compound  symmetry  case  method  remark  result  measured
ZnCdTe2  P3m1, #156  -  PET-MAD-S 1.6 (machine-learned potential)  -  shear modulus (Hill average) 14.02 GPa; Young's modulus (Hill average) 37.81 GPa; elastic constant C11 61.23 GPa; elastic constant C12 31.21 GPa; elastic constant C13 27.37 GPa; elastic constant C33 80.50 GPa  -
Cd3ZnO4  P-43m, #215  -0.5% equibiaxial strain in (001)  r2SCAN+rVV10  -  energy relative to the unstrained cell 0.116 meV/atom; mean in-plane stress, positive in tension -0.238 GPa  -
cubic InAs  F-43m, #216  +2.25% biaxial strain in (110), no Poisson relaxation  PBEsol+D3(BJ)-ATM  -  lowest optical phonon at the zone centre (negative if imaginary) 202.7 cm⁻¹  -
SnGaYMgN4  Pm, #6  -  PBEsol  -  density 5.244 g/cm³; mean distance to the nearest neighbour 2.042 Å; lattice constant a 5.416 Å; lattice constant b 3.435 Å; lattice constant c 6.088 Å; β of the conventional cell 90.04 °  -
HfZrN2  P-6m2  -0.5% uniaxial strain along [1-100]  optB86b-vdW  -  volume 11.7 Å³ per atom  -
NbTaAsP  Imm2, #44  -3.6% biaxial strain in (010), no Poisson relaxation  SCAN  -  density of states within about 0.2 eV of the Fermi level 0.141 states/eV per atom; energy relative to the unstrained cell 61.24 meV/atom; mean in-plane stress, positive in tension -17.84 GPa  -
TiZrO4  R-3m, #166  under an applied pressure of 1.5 GPa  PBEsol  -  calculated smallest direct gap 1.860 eV  TiZrO4 (alloy, Pbcn) at ambient pressure: band gap 3.65 eV (diffuse reflectance at room temperature)
InCs2PBr6  P4/mmm, #123  -  r²SCAN  -  energy of formation -1.23 eV per atom  -
In2PSb  R3m  -  PBE+D3  -  volume 30.9 Å³ per atom  -
SnZnO3  R-3, #148  fixed ZnGeO3 cell  PBEsol  -  elastic constant C33 340.4 GPa; elastic constant C44 63.43 GPa  -
Ni4GeSi3  R3, #146  -1.2% equibiaxial strain in (0001)  r²SCAN  -  volume 11.4 Å³ per atom  -
CuInSSe  R3m  -  PET-OMat-S (machine-learned potential)  -  elastic constant C11 74.70 GPa; elastic constant C12 93.05 GPa; elastic constant C13 50.97 GPa; elastic constant C33 120.1 GPa; elastic constant C44 -2.42 GPa  -
CsCl-type GaNi  -  -  PET-OMat-S (machine-learned potential)  -  bulk modulus 148 GPa  -
InGaAsN  R3m, #160  -  PBE  -  volume 19.8 Å³ per atom  -
HfSiC2  P63mc  -  HSE06@PBE  -  calculated band gap 1.80 eV  -
ZnCdS2  R-3m, #166  -  PET-OMAD-S (machine-learned potential)  -  volume 17.7 Å³ per atom  -
BiSb3Se6  -  sheet  WC  -  ionization potential 5.66 eV  -
ZrW2S6  P3m1, #156  -  LDA  -  volume 17.8 Å³ per atom  -
Si4CSn3  Pm, #6  -  MACE-MPA-0 (machine-learned potential)  -  elastic Debye temperature 287.4 K  -
ScNbSn2  Pmn21  -  PBE  -  density 7.070 g/cm³; mean distance to the nearest neighbour 2.839 Å; lattice constant a 4.200 Å; lattice constant b 7.465 Å; lattice constant c 5.623 Å; mean distance from the Sn site to its 9 nearest neighbours 2.971 Å  -
Sc2PCl  Fmmm  -  rSCAN  -  density of states within about 0.2 eV of the Fermi level 0.697 states/eV per atom  -
In2PAs  P-4m2  +1% uniaxial strain along [001]  SevenNet-l3i5+D3(BJ) (machine-learned potential)  without LO-TO splitting  top optical phonon 320 cm⁻¹  -
Al2BaB2O7  R32, #155  +3% equibiaxial strain in (0001)  HSE06@PBE  -  calculated smallest direct gap 6.322 eV  unstrained Al2BaB2O7 (R32): optical gap 6.19 eV
B1 HfN  -  -  PBE  -  bulk modulus 270 GPa  bulk modulus 306 GPa (rock salt, from single-crystal elastic constants)